DFT results

At the r²SCAN level, NiCu2Sn4 (#12) shows a d_min(Ni–first shell) of 2.541 Å and a maximum distance from Ni to its first-shell neighbors of 2.820 Å.

At the HSE level, YCr2SiP (#107) (remark: not the ground state; doubtful) shows an atomic volume of 16.8 Å3/atom.

At the HSE level, VTaNb (#156) (remark: doubtful: it includes the strain energy of another functional's geometry) shows a formation enthalpy of 0.08 eV atom⁻¹.

At the GGA-PBEsol level, In4AlGaN6 (#6) shows an atomic volume of 13.8 Å3/atom.

At the GGA-PBEsol level, VPt3 (Pm-3m) (-2% uniaxial strain along [111]) (remark: doubtful) shows a mean Fermi velocity ⟨vF⟩ of 2.530 10⁵ m/s.

According to r²SCAN, GdSH (P63/mmc) has a harmonic mean of the directional hole effective masses of 0.205 m0, a GH of 70.21 GPa, a polycrystalline Young's modulus (Hill) of 168.3 GPa, an elastic stiffness coefficient c11 of 195.8 GPa, an elastic stiffness coefficient c12 of 51.40 GPa and an elastic stiffness coefficient c13 of 43.18 GPa.

According to MACE-MPA-0 (machine-learned potential), TaW2Si6 (C222) has a lowest q = 0 optical phonon frequency ν_opt (minus sign if imaginary) of 124.8 1/cm.

According to HSE, InTaO4 (indium tantalate) (#14) has an atomic volume of 12.1 Å3/atom. In experiments on InTaO4 (P2/c), the volume is 11.98 Å³/atom (diffraction).

According to PBEsol+U+SOC, CdO (cadmium oxide) (#186) (remark: doubtful: the gap is so narrow that the bands may be crossed or inverted) has a calculated direct gap Eg,dir of 0.039 eV. Measurements on CdO (Fm-3m) find a smallest direct gap of 2.35 eV (295 K).

According to rVV10, molybdenum trioxide-II (under biaxial strain of +4.5% in the (001) plane, other dimensions fixed) has a lowest q = 0 optical phonon frequency ν_opt (minus sign if imaginary) of 90.66 1/cm.

At the GGA-PBEsol level, SnSi2 (#141) (-0.8% equibiaxial strain in (110)) shows a strain energy of 1.227 meV atom⁻¹ and an average in-plane stress (tensile positive) of -0.961 GPa.

According to EAM (force field), TaW2Mo (#71) (pressurized to 4 GPa) (remark: without LO-TO splitting) has a highest phonon wavenumber at q = 0 (without LO–TO splitting) of 245 1/cm.

At the PET-OMat-S (machine-learned potential) level, Li2SrI4 (#12) (same cell size and shape as Li2CaI4) (remark: without LO-TO splitting) shows a highest phonon wavenumber at q = 0 (without LO–TO splitting) of 319 1/cm.

At the r²SCAN+SOC level, NbW5Ta2 (I4/mmm) shows an atomic volume of 16.5 Å3/atom.

According to PET-OMat-S (machine-learned potential), Ca2FeO2F2 (#139) has a GH of 47.04 GPa, a polycrystalline Young's modulus (Hill) of 119.7 GPa, an elastic stiffness coefficient c11 of 174.6 GPa, an elastic stiffness coefficient c12 of 83.54 GPa, an elastic stiffness coefficient c13 of 35.65 GPa and an elastic stiffness coefficient c33 of 145.7 GPa.

According to SevenNet-l3i5 (machine-learned potential), Li2PtO3 (C2/m) has a lowest q = 0 optical phonon frequency ν_opt (minus sign if imaginary) of 127.8 1/cm.

According to HSE, YTi2Al6 (#191) has a bulk modulus K of 101 GPa.

According to r²SCAN, Cr3N (P6322) has a lowest q = 0 optical phonon frequency ν_opt (minus sign if imaginary) of 133.5 1/cm.

At the r²SCAN+SOC level, KAgAsCl6 (#5) (remark: doubtful: the average over energy may be far from the value at the Fermi level itself, and can even change the other way) shows a DOS within ~0.2 eV of EF of 0.582 states/eV per atom.

At the HLE16 level, KTlTeSe4 (#8) shows an electron effective mass of 0.45 m0.

At the vdW-DF-cx level, hydrogen bromide phase III (pressurized to 1.5 GPa) shows a lowest q = 0 optical phonon frequency ν_opt (minus sign if imaginary) of 61.27 1/cm.

According to BEEF-vdW, ZrMoGe2Sb2 (#99) has a DOS within ~0.2 eV of EF of 0.412 states/eV per atom.

At the MACE-MPA-0 (machine-learned potential) level, ordered HgSe0.75S0.25 (#38) (uniaxial strain ε = -4.5% along [010]) shows an atomic volume of 31.1 Å3/atom.

According to r²SCAN, Ta2NbGeSi5 (C2) has a DOS within ~0.2 eV of EF of 0.340 states/eV per atom.